First-principles data

Fe5NiO8 (space group F-43m) was studied in WC, where its calculated band gap equals 0.0 eV.
Within DFT-HSE06, Pb2ZrTiO6 (space group R3m) (remark: doubtful: the step to a band edge, which was taken from another method's bands, may not hold here) is found to have a calculated smallest direct gap of 4.268 eV.
Within DFT-PBEsol, HfSnSi<sub>2</sub>O<sub>8</sub> (space group I-4m2) is found to have a calculated band gap of 2.9 eV.
When CuGaO2 (R-3m) is measured, the volume is 11.32 Å³/atom (diffraction). 2H-CuGaO<sub>2</sub> (space group P6<sub>3</sub>/mmc) was studied in PET-OMAD-S (machine-learned potential), where its volume equals 11 Å³/atom.
A 2D form of bismuth telluride (Bi<sub>2</sub>Te<sub>3</sub>) (strained +1.5% along both in-plane axes) was studied in DFT-PBE, where its electron affinity equals 4.7 eV.
Within rev-vdW-DF2, W<sub>2</sub>Ta<sub>2</sub>STe<sub>7</sub> (space group Cm) is found to have a formation energy of -0.3 eV/atom.
Ge<sub>5</sub>SiN<sub>8</sub> (space group R-3m) (+2% equibiaxial strain in (10-10), other strain components zero) was studied in mBJ, where its calculated smallest direct gap equals 3.041 eV.
potassium antimonide (K<sub>3</sub>Sb) (space group P6<sub>3</sub>/mmc) (pressurized to 3 GPa) was studied in DFT-r2SCAN (remark: without LO-TO splitting), where its highest zone-center phonon frequency equals 167 cm-1.
Within DFT-PBE, tungsten molybdenum nitride (WMoN<sub>2</sub>) (space group P6<sub>3</sub>/mmc) (-0.75% axial strain in the [0001] direction) is found to have a density of states within about 0.2 eV of the Fermi level of 0.351 states/eV per atom.
hafnium zirconium nitride (Hf<sub>3</sub>Zr<sub>2</sub>N<sub>5</sub>) (space group R-3m) (-1.5% equibiaxial strain in (0001)) was studied in DFT-PBE, where its calculated band gap equals 0.0 eV.
lanthanum scandium niobium oxide (LaScNb<sub>2</sub>O<sub>8</sub>) (space group I-4) (+3% axial strain in the [001] direction) was studied in DFT-PBEsol, where its mean transverse strain equals -0.647 %.
half-Heusler TiPtGe (space group F-43m) was studied in PET-OMat-S (machine-learned potential) (remark: without LO-TO splitting), where its highest zone-center phonon frequency equals 234 cm-1.
platinum sulfide (PtS<sub>2</sub>) (space group P-3m1) was studied in GFN1-xTB (tight binding), where its lowest optical phonon at the zone centre (negative if imaginary) equals -249.4 cm⁻¹.
beta-GaS (+3% equibiaxial strain in (0001)) was studied in r2SCAN+D3(BJ), where its lowest optical phonon at the zone centre (negative if imaginary) equals 23.36 cm⁻¹.
Within optB88-vdW, Nb<sub>2</sub>CN (space group P4/mmm) (+3% shear deformation between [001] and [110]) (remark: doubtful: the differences between the cells may be largely numerical noise or rounding) is found to have a density of states within about 0.2 eV of the Fermi level of 0.465 states/eV per atom.
Ni<sub>6</sub>CSn<sub>2</sub> (space group P-62m) was studied in DFT-r2SCAN, where its density of states at the Fermi level equals 0.319 states/eV per atom.